First-principles data

Formula & Space group & Case & measured & Functional & Remark & Result \\
\hline
beta-Li3N & P63/mmc & - & Li3N (P6/mmm): volume 11.36 Å³/atom (diffraction) & PBE & - & volume per atom 8.7 A^3/atom \\
zinc-blende beryllium monosulfide & F$\bar{4}$3m, no. 216 & pressurized to 3 GPa & - & PBEsol & without LO-TO splitting & highest-frequency Γ mode without LO–TO splitting 602 1/cm \\